First-principles data

ordered NiGe0.5Si0.5 (space group #26) ((001) in-plane biaxial strain of +1.5%) was studied in PBE+rVV10L, where its cell volume per atom equals 13.1 Å^3/atom. Within MACE-MPA-0 (machine-learned potential), SrCaHf2O6 (space group #121) is found to have a cell volume per atom of 13.5 Å^3/atom. Within MACE-MPA-0+D3(BJ) (machine-learned potential), Mo2Se3Te (space group Pmm2) (-2.25% biaxial strain in the (010) plane) is found to have a cell volume per atom of 20.8 Å^3/atom. Within GGA-PBEsol, Sc2AlN3 (space group #119) is found to have a cell volume per atom of 12.9 Å^3/atom. Within MACE-MPA-0 (machine-learned potential), CoNiSSe (space group #187) is found to have a cell volume per atom of 14.1 Å^3/atom. Within GGA-PBE, SnTiO4 (space group #31) is found to have a cell volume per atom of 11.6 Å^3/atom. Within GGA-PBEsol, Hf3TiAl2C2 (space group #156) is found to have a cell volume per atom of 15.6 Å^3/atom. Sc2Ni5B4 (space group #55) was studied in GGA-PBE, where its cell volume per atom equals 10.3 Å^3/atom. NiAs-type PtSn (space group #194) (-1% uniaxial deformation along [11-20]) was studied in GGA-PBEsol, where its cell volume per atom equals 20.2 Å^3/atom. Experiment gives unstrained PtSn (P63/mmc) a volume of 19.81 Å³/atom (diffraction). Within GGA-PBE, In3Cu5O4 (space group #12) is found to have a cell volume per atom of 17.7 Å^3/atom. ordered CdS0.625Se0.375 (space group #156) was studied in PBE+D3(BJ), where its cell volume per atom equals 26.4 Å^3/atom. ordered Sn0.125Si0.375Ge0.5 (space group #25) ((001) in-plane biaxial strain of -4.5%) was studied in r²SCAN, where its cell volume per atom equals 21.6 Å^3/atom. tellurium-I (-2% uniaxial deformation along [11-20]) was studied in LDA, where its cell volume per atom equals 30.6 Å^3/atom. Measurements on unstrained Te (P3121) find a volume of 33.99 Å³/atom (diffraction). Within GGA-PBE, NbW3 (space group R-3m) is found to have a cell volume per atom of 16.9 Å^3/atom. TaNbO5 (space group #10) was studied in GGA-PBEsol, where its cell volume per atom equals 13.8 Å^3/atom. ZrSi3O8 (space group #42) ((100) in-plane biaxial strain of +1.5%) was studied in GGA-PBEsol, where its cell volume per atom equals 20.9 Å^3/atom.